First-principles data

| formula | symmetry | case | measured | functional | remark | result |
|---|---|---|---|---|---|---|
| WCuAl10 | R-3 | - | - | DFT-PBEsol | - | mean atomic volume 15.3 Å³/atom |
| GeSb2S4 | R3m | - | - | DFT (LDA) | doubtful: it includes the strain energy of another functional's geometry | formation energy -0.35 eV atom⁻¹ |
| ZrTiN2 | R-3m | - | - | SevenNet-l3i5 (machine-learned potential) | - | mean atomic volume 11.0 Å³/atom |
| Hf$_5$Ni$_9$Si$_4$P$_3$ | P$\bar{6}$ | - | - | DFT-PBE | - | magnetic moment per atom 0.00 Bohr magnetons per atom |
| cubic K$_2$SnBr$_6$ | Fm$\bar{3}$m | - | a = 10.5 Å (J1_1 (K2PtCl6 type), diffraction); K2SnBr6 (phase not stated): density 3.783 g/cm³ | DFT-PBE | - | mass density 3.518 g/cm^3; mean nearest-neighbour distance 2.910 angstrom; cell parameter a 10.85 angstrom; ⟨d⟩ from the Sn site to its 6 NNs 2.645 angstrom |
| rock-salt VN | - | - | Debye temperature 527 K (NaCl type, 298 K, diffraction, X-ray Debye-Waller factors) | DFT-PBEsol | - | longitudinal wave velocity of the polycrystalline aggregate 9.502 km/s; aggregate shear-wave velocity V$_S$ 5.208 km/s; θ$_D$^el 848.2 K |
| L12-ordered Fe$_3$Pt | - | - | - | DFT-PBE | - | average DOS within approximately ±0.2 eV of the Fermi level 1.122 states/eV per atom; average v$_F$ 3.091 10⁵ m/s; electron spin polarization in an energy window around E$_F$ -60.82 %; Voigt–Reuss–Hill shear modulus 29.55 GPa; polycrystalline Young's modulus (Hill) 83.90 GPa; single-crystal elastic constant C11 185.5 GPa |
| V2FeNiS2 | Pm | - | - | DFT-PBE | - | magnetic moment per atom 0.15 Bohr magnetons per atom |
| ordered Sn$_{0.5}$Si$_{0.5}$O$_2$ | Cmmm | ε$_{biax}$ = +1% in the (001) plane | - | DFT-PBEsol | - | strain energy 2.259 meV atom⁻¹; mean biaxial stress (tension positive) 3.964 GPa |
| GeWO$_5$ | Pmma | +0.5% strain applied along the [100] axis | - | DFT (LDA) | - | mean atomic volume 10.7 Å³/atom |
| SnPbZrNbO$_6$ | P4mm | external pressure of 5 GPa | - | DFT-r2SCAN | doubtful | average DOS within approximately ±0.2 eV of the Fermi level 0.151 states/eV per atom |
| WMoN2 | P3m1 | +3.6% shear strain between [11-20] and [1-100] | - | DFT-PBE | - | average DOS within approximately ±0.2 eV of the Fermi level 0.357 states/eV per atom; strain energy 8.834 meV atom⁻¹; shear component of the stress tensor 7.593 GPa |
| CsCl-type MnRh | - | ε$_{biax}$ = +2% in the (001) plane | - | DFT-PBEsol | - | mass density 9.659 g/cm^3; mean nearest-neighbour distance 2.603 angstrom; shortest center-to-vertex distance in the Rh coordination polyhedron 2.603 angstrom; maximum first-shell bond length around rhodium 2.603 angstrom; strain component in the direction normal to (001) -2.193 % |
| K$_2$Mn$_2$O$_3$ | P2$_1$/c | under biaxial strain of -2.25% in the (100) plane, other dimensions fixed | - | DFT (LDA) | - | magnetic moment per atom 1.43 Bohr magnetons per atom |
| Mn$_3$Si | Pm$\bar{3}$m | - | - | DFT-PBEsol | without LO-TO splitting | highest optical phonon frequency at Γ 376 cm⁻¹ |
| wurtzite ZnTe | P63mc | - | volume 27.59 Å³/atom (diffraction) | DFT-PBEsol | - | mean atomic volume 28.0 Å³/atom |
| Ni$_3$Fe | Pmmn | - | Ni3Fe (Pm-3m): volume 11.14 Å³/atom (diffraction) | MACE-MPA-0 (machine-learned potential) | - | mean atomic volume 11.1 Å³/atom |
| ordered Hf$_{0.5}$Zr$_{0.5}$O$_2$ | Pc | ε$_{biax}$ = +0.75% in the (010) plane | - | HSE06@PBE | - | calculated band gap 5.88 eV |
| WNb | Pm$\bar{3}$m | external pressure of 4 GPa | - | DFT-PBE | - | mean atomic volume 16.7 Å³/atom |
| MnCdCu$_4$Si$_2$Se$_8$ | Pm | - | - | PET-OMat-S+D3(BJ) (machine-learned potential) | without LO-TO splitting | highest optical phonon frequency at Γ 413 cm⁻¹ |
| ordered InSb$_{0.6}$As$_{0.4}$ | I$\bar{4}$m2 | ε$_{biax}$ = -2.25% in the (001) plane | - | DFT-PBE | - | strain component in the direction normal to (001) 2.338 % |
| Pt$_3$Zn$_3$SiSn | Amm2 | - | - | DFT-PBE | - | average DOS within approximately ±0.2 eV of the Fermi level 0.364 states/eV per atom |
| orthorhombic ZnSiN$_2$ | - | ε = +1.5% along [100], all other strain components zero | - | DFT-r2SCAN | - | CBM effective mass 0.33 m_0 |
| Hf$_2$ZrSi$_3$N$_8$ | P1 | ε$_{biax}$ = +1% in the (010) plane | - | optB88-vdW | - | calculated band gap 2.61 eV |
| rutile GeO$_2$ | P4$_2$/mnm | - | - | MACE-MPA-0 (machine-learned potential) | - | total-energy difference E − E_Fd$\bar{3}$m -98.04 meV atom⁻¹ |
| MnFeAs | P-62m | +1.5% biaxial strain in the (10-10) plane | unstrained MnFeAs (P-62m): volume 13.38 Å³/atom (diffraction) | DFT-PBE | - | mean atomic volume 13.2 Å³/atom |
| Sc$_2$Ga$_2$AlN$_5$ | C2/m | in the unit cell of Sc$_2$In$_2$AlN$_5$ | - | DFT-PBEsol | - | CBM effective mass 0.51 m_0 |
| MgZn$_2$O$_3$ | Cmc2$_1$ | Cmc21 configuration, 44% heteroatomic pairs | - | MACE-MPA-0 (machine-learned potential) | - | formation energy -1.97 eV atom⁻¹ |
| Hf$_2$Zr$_2$Se$_3$S$_5$ | - | isolated sheet, both in-plane lattice constants changed by +1.5% | - | DFT-PBE | - | CBM effective mass 0.46 m_0 |
| Ti$_2$VCN$_2$ | P$\bar{3}$m1 | - | - | DFT-PBE | doubtful | cell parameter a 2.994 angstrom; unit cell dimension c 7.325 angstrom; mass density 5.453 g/cm^3; mean nearest-neighbour distance 2.109 angstrom |
| Re$_2$WMoO$_{12}$ | P4mm | ε$_{biax}$ = -0.8% in the (001) plane | - | DFT-PBEsol | - | strain component in the direction normal to (001) 0.532 % |
| SnO$_2$ | P4$_2$/mnm | in the unit cell of RuO$_2$ | - | DFT-r2SCAN | - | wavenumber of the lowest-lying optical phonon at the Brillouin zone centre (negative if imaginary) -158.9 cm⁻¹ |